DFT results

BeHgZn2S4 in I-42m; DFT (LDA); energy of formation: -0.80 eV per atom
CaCu4P2 in R-3m, #166, at the lattice parameters of CaCu4As2; hybrid DFT (HSE06); density of states within about 0.2 eV of the Fermi level: 0.062 states/eV per atom
CaLa2Zn in P4/mmm, #123, +1.6% biaxial strain parallel to (100), zero out-of-plane strain; DFT (r2SCAN); lowest optical phonon at the zone centre (negative if imaginary): 67.04 cm⁻¹
Pb2Cd2S3Te in Pm, #6, uniaxially strained by +3% along [010]; DFT (r2SCAN); volume: 30.7 Å³ per atom
Rb3AuCl2 in Immm, #71; DFT (PBEsol); bulk modulus: 14 GPa
MnCo in Pmmn, #59, at the lattice parameters of MnIr; optB88-vdW; net moment: 0.33 μB per atom
B5N4P in Imm2, #44; DFT (LDA); calculated band gap: 0.42 eV
BeZnSi2Sb2P2 in C2, #5; DFT (PBEsol); longitudinal speed of sound in a polycrystal: 5.618 km/s; transverse speed of sound in a polycrystal: 3.267 km/s; elastic Debye temperature: 389.4 K
In4PbGe3Te4 in Cm, #8; r²SCAN+rVV10; mean distance from Ge to its 4 nearest neighbours: 2.594 Å; mean distance from Pb to its 4 nearest neighbours: 2.744 Å
Tl2In3Br3I2 in C2/m, #12; DFT (LDA); hole mass (harmonic mean over directions): 0.257 m_e; energy of mixing from Tl5Br3I2 and In5Br3I2 in the C2/m structure: 1.335 meV/atom
V6Mo3Mn2Cr in Cmmm, #65; HISS; volume: 12.8 Å³ per atom
KAsF4 in C2, #5, under biaxial strain of +1.5% in the (001) plane; GW (G0W0 from r²SCAN); calculated smallest direct gap: 8.593 eV
AcHgO6I in P312, #149, under biaxial strain of +3% in the (0001) plane; r²SCAN+D3(BJ); volume: 15.9 Å³ per atom
In4C2SSe in I-4, #82; DFT (PBEsol); mean electron mass: 0.05 electron masses
La2Rh4CuNiB2 in I4/mmm, #139; DFT (PBEsol); volume: 14.8 Å³ per atom
FeV in Pm-3m, -3% biaxial strain in the (001) plane, other dimensions held; DFT (LDA); density of states within about 0.2 eV of the Fermi level: 1.517 states/eV per atom; mean Fermi velocity: 2.640 10⁵ m/s; spin polarisation near the Fermi level: 47.66 %; largest spin moment on one atom: 0.570 μB; mean in-plane stress, positive in tension: -18.83 GPa [experiment: unstrained FeV (Pm-3m): ordered moment = 0.9 μB (for Fe, ordered alloy, sublattice average, slight atomic disorder, neutron diffraction)]
RbK2H2F in I4/mmm, #139, under biaxial strain of +0.75% in the (001) plane; DFT (LDA); calculated band gap: 3.34 eV
CoPt2Cu3 in Cmcm, #63; hybrid DFT (HSE06); net moment: 0.39 μB per atom
Zr6CN5 in P-31m, #162, at the lattice parameters of Nb6CN5; hybrid DFT (HSE06); density of states within about 0.4 eV of the Fermi level: 0.221 states/eV per atom
Ca2Y6Ga3Si in I4mm, #107; SevenNet-l3i5 (machine-learned potential) (remark: doubtful: it relaxed to a cell whose proportions differ from the given one's by over 8%); lowest optical phonon at the zone centre (negative if imaginary): 50.99 cm⁻¹
HfPdCuGe2 in I-4m2, #119; DFT (LDA); volume: 15.3 Å³ per atom
C3IN in P21/m, #11, under an applied pressure of 6 GPa; DFT (LDA); lowest optical phonon at the zone centre (negative if imaginary): 63.87 cm⁻¹
cubic antiperovskite Sr3PbO; hybrid DFT (HSE06); calculated band gap: 0.17 eV
BaZnBO3F in P-6, +3% biaxial strain in the (11-20) plane, other dimensions held; DFT (r2SCAN); static permittivity: 13.8
WRuIr2 in I-4m2, #119; DFT (PBEsol); energy of formation: -0.20 eV per atom
Mn6N in P-31m, #162; r²SCAN+rVV10 (remark: doubtful: a missing or small moment may come from starting with too little spin, or none); energy of formation: 0.19 eV per atom
Mo2N in P63/mmc; DFT (LDA); volume: 11.5 Å³ per atom [experiment: Mo2N (I41/amd): volume = 11.76 Å³/atom (diffraction)]
wurtzite InN in P63mc, +4.5% shear strain between [1-100] and [0001]; r²SCAN+D3(BJ); energy relative to the unstrained cell: 4.959 meV/atom; shear stress: 2.269 GPa
PbClI in P-1; hybrid DFT (HSE06); calculated band gap: 3.43 eV
Eu4PtPd in C2/m, #12; optB88-vdW+U+SOC; calculated band gap: 0.00 eV
Hf2MoPt in P4/mmm, #123; PBEsol+DMFT; largest lasting moment of a d shell in the paramagnet: 0.139 μB; largest instantaneous moment of a d shell: 1.707 μB; mass enhancement of the quasiparticles: 1.070
Ag2Zn2TeO6 in C2/m, #12, under an applied pressure of 4 GPa; DFT (PBEsol); volume: 13.1 Å³ per atom